Simulation summary

Crystal	Space group	Case	experiment	Method	Remark	Result
NiAs-type AuSn	-	(11-20) plane strained biaxially by +1%	-	PBEsol	-	density of states within about 0.2 eV of the Fermi energy 0.321 states/eV per atom; mean Fermi velocity ⟨v_F⟩ 11.34 10⁵ m/s; strain energy E_s 0.949 meV atom⁻¹; average of the two in-plane principal stresses (tension taken as positive) 0.760 GPa
shandite-type Ni3Sn2S2	-	(0001) plane strained biaxially by -0.75%	-	LDA	-	density of states within about 0.2 eV of the Fermi energy 0.512 states/eV per atom; strain energy E_s 0.927 meV atom⁻¹; average of the two in-plane principal stresses (tension taken as positive) -1.201 GPa
Cu2RhPt	P4mm, No. 99	-	-	PBE	-	density of states within about 0.2 eV of the Fermi energy 1.224 states/eV per atom; mean Fermi velocity ⟨v_F⟩ 2.731 10⁵ m/s
NbAl2Ir	P4/mmm, No. 123	-	-	r2SCAN	-	density of states within about 0.2 eV of the Fermi energy 0.523 states/eV per atom; mean Fermi velocity ⟨v_F⟩ 5.096 10⁵ m/s; shear modulus (VRH average) 78.11 GPa; VRH-averaged elastic modulus E 206.4 GPa; second-order elastic constant C11 297.6 GPa; second-order elastic constant C12 160.8 GPa
rock-salt LaS	Fm-3m	-2.4% biaxial strain in the (001) plane, other dimensions held	-	r2SCAN	-	density of states within about 0.2 eV of the Fermi energy 0.525 states/eV per atom; mean Fermi velocity ⟨v_F⟩ 7.462 10⁵ m/s; intraband plasma frequency ω_p (isotropic average) 6.041 eV; Drude plasma frequency for light polarized in the basal plane 6.123 eV; ħω_p,c 5.873 eV; ⟨ρλ⟩ (orientational average) 11.07 10⁻¹⁶ Ω m²
LiNi2Sn	Fm-3m, No. 225	-	-	SCAN	-	density of states within about 0.2 eV of the Fermi energy 0.607 states/eV per atom; mean Fermi velocity ⟨v_F⟩ 5.300 10⁵ m/s
ordered Hf0.75Ti0.25N	P4/mmm, No. 123	same cell size and shape as Hf3ZrN4	-	LDA	-	density of states within about 0.2 eV of the Fermi energy 0.358 states/eV per atom
Lu3InP	Pm-3m	-	-	optB88-vdW	-	density of states within about 0.2 eV of the Fermi energy 0.380 states/eV per atom
kotulskite (palladium monotelluride)	-	[0001] axis strained uniaxially by -2.4%	-	optB88-vdW	-	density of states within about 0.2 eV of the Fermi energy 0.540 states/eV per atom; mean Fermi velocity ⟨v_F⟩ 5.581 10⁵ m/s; strain energy E_s 3.725 meV atom⁻¹; uniaxial stress (tension positive) -2.220 GPa
Cr3Ge	Pm-3n, No. 223	-	-	LDA	-	density of states within about 0.2 eV of the Fermi energy 0.723 states/eV per atom
niobium disilicide (NbSi2)	P6422, No. 181	same cell size and shape as CrSi2	-	r2SCAN	-	density of states within about 0.2 eV of the Fermi energy 0.355 states/eV per atom
delta-Al3Ni2	-	-	-	WC	-	density of states within about 0.2 eV of the Fermi energy 0.257 states/eV per atom
CrB-type yttrium monosilicide	Cmcm, No. 63	-	-	r2SCAN	-	density of states within about 0.2 eV of the Fermi energy 0.482 states/eV per atom; intraband plasma frequency ω_p (isotropic average) 3.796 eV; ⟨ρλ⟩ (orientational average) 17.70 10⁻¹⁶ Ω m²
fcc gold	-	-	-	PBE	-	density of states within about 0.2 eV of the Fermi energy 0.292 states/eV per atom; mean Fermi velocity ⟨v_F⟩ 13.30 10⁵ m/s
Ag	Fm-3m	+1.5% biaxial strain in the (001) plane, other dimensions held	unstrained Ag (Fm-3m): plasma energy 9.2 eV (optical constants), plasma energy 9.1 eV (300 K, infrared Drude fit), plasma energy 8.81 eV	r2SCAN	-	density of states within about 0.2 eV of the Fermi energy 0.263 states/eV per atom; mean Fermi velocity ⟨v_F⟩ 14.57 10⁵ m/s; intraband plasma frequency ω_p (isotropic average) 9.222 eV; Drude plasma frequency for light polarized in the basal plane 9.221 eV; ħω_p,c 9.225 eV; ⟨ρλ⟩ (orientational average) 8.630 10⁻¹⁶ Ω m²
IrAgCu2	P4/mmm, No. 123	-	-	r2SCAN	-	density of states within about 0.2 eV of the Fermi energy 0.561 states/eV per atom; mean Fermi velocity ⟨v_F⟩ 5.346 10⁵ m/s; second-order elastic constant C11 325.7 GPa; second-order elastic constant C12 54.66 GPa; second-order elastic constant C13 173.2 GPa; second-order elastic constant C33 271.6 GPa
TaRuN	P4/nmm, No. 129	-	-	r2SCAN	-	density of states within about 0.2 eV of the Fermi energy 0.558 states/eV per atom; intraband plasma frequency ω_p (isotropic average) 5.003 eV; Drude plasma frequency for light polarized in the basal plane 5.976 eV; ħω_p,c 1.908 eV; ⟨ρλ⟩ (orientational average) 11.29 10⁻¹⁶ Ω m²; in-plane ρ_0 × λ (⊥ c) 8.232 10⁻¹⁶ Ω m²
ordered Si0.5Sn0.5	R-3m, No. 166	-	-	PW91	-	density of states within about 0.2 eV of the Fermi energy 0.238 states/eV per atom; mean Fermi velocity ⟨v_F⟩ 4.386 10⁵ m/s
NbP	P-6m2	-	-	PBE+rVV10L	-	density of states within about 0.2 eV of the Fermi energy 0.252 states/eV per atom; mean Fermi velocity ⟨v_F⟩ 3.112 10⁵ m/s; intraband plasma frequency ω_p (isotropic average) 2.154 eV; Drude plasma frequency for light polarized in the basal plane 1.879 eV; ħω_p,c 2.617 eV; ⟨ρλ⟩ (orientational average) 44.07 10⁻¹⁶ Ω m²
Ru2Al3	I4/mmm, No. 139	-	-	PBE+SOC	doubtful	density of states within about 0.2 eV of the Fermi energy 0.272 states/eV per atom
CsCl-type PdCa	Pm-3m, No. 221	-	-	optB86b-vdW	-	density of states within about 0.2 eV of the Fermi energy 0.378 states/eV per atom; mean Fermi velocity ⟨v_F⟩ 6.369 10⁵ m/s; shear modulus (VRH average) 22.31 GPa; VRH-averaged elastic modulus E 59.75 GPa; second-order elastic constant C11 80.99 GPa; second-order elastic constant C12 52.29 GPa
Mo	Im-3m	+3% uniaxial strain along [111], other dimensions held	Mo (Im-3m): product of resistivity and mean free path 6.2 10⁻¹⁶ Ω m² (film, 295 K, by Fuchs' model, Fuchs-Sondheimer fit of resistivity against thickness); unstrained Mo (Im-3m): plasma energy 7.46 eV (by Drude fit to optical constants), plasma energy 7.2 eV (295 K, Drude fit)	PBEsol	-	density of states within about 0.2 eV of the Fermi energy 0.625 states/eV per atom; mean Fermi velocity ⟨v_F⟩ 7.908 10⁵ m/s; intraband plasma frequency ω_p (isotropic average) 8.511 eV; Drude plasma frequency for light polarized in the basal plane 8.492 eV; ħω_p,c 8.548 eV; ⟨ρλ⟩ (orientational average) 6.120 10⁻¹⁶ Ω m²
AuGaO2	R-3m	-	-	PBEsol	-	density of states within about 0.2 eV of the Fermi energy 0.085 states/eV per atom; shear modulus (VRH average) 58.08 GPa; VRH-averaged elastic modulus E 157.0 GPa; second-order elastic constant C11 256.4 GPa; second-order elastic constant C12 103.4 GPa; second-order elastic constant C13 115.0 GPa
ThCr2Si2-type SrCo2Si2	-	-	-	LAK	-	density of states within about 0.2 eV of the Fermi energy 0.302 states/eV per atom
rock-salt gallium monotelluride	-	-	-	PBEsol	-	density of states within about 0.2 eV of the Fermi energy 0.383 states/eV per atom; mean Fermi velocity ⟨v_F⟩ 11.82 10⁵ m/s; intraband plasma frequency ω_p (isotropic average) 7.796 eV; ⟨ρλ⟩ (orientational average) 10.14 10⁻¹⁶ Ω m²
antiperovskite CdCNi3	-	-	-	PBE	-	density of states within about 0.2 eV of the Fermi energy 0.834 states/eV per atom
MgCNi3	Pm-3m	-	-	PW91	-	density of states within about 0.2 eV of the Fermi energy 0.878 states/eV per atom
MnP-type nickel monosilicide	Pnma, No. 62	-	-	PBEsol	-	density of states within about 0.2 eV of the Fermi energy 0.258 states/eV per atom
CaCu2Si2	I4/mmm, No. 139	-	-	r2SCAN	-	density of states within about 0.2 eV of the Fermi energy 0.286 states/eV per atom
antiperovskite ZnCNi3	-	-	-	PBEsol	-	density of states within about 0.2 eV of the Fermi energy 0.817 states/eV per atom; shear modulus (VRH average) 66.97 GPa; VRH-averaged elastic modulus E 182.4 GPa; second-order elastic constant C11 398.8 GPa; second-order elastic constant C12 130.0 GPa; second-order elastic constant C44 40.31 GPa
hcp elemental ruthenium	P63/mmc, No. 194	-	-	PBE	-	density of states within about 0.2 eV of the Fermi energy 0.820 states/eV per atom; mean Fermi velocity ⟨v_F⟩ 6.752 10⁵ m/s
ScIn3	Pm-3m, No. 221	same cell size and shape as LaIn3	-	r2SCAN+rVV10	doubtful	density of states within about 0.2 eV of the Fermi energy 0.503 states/eV per atom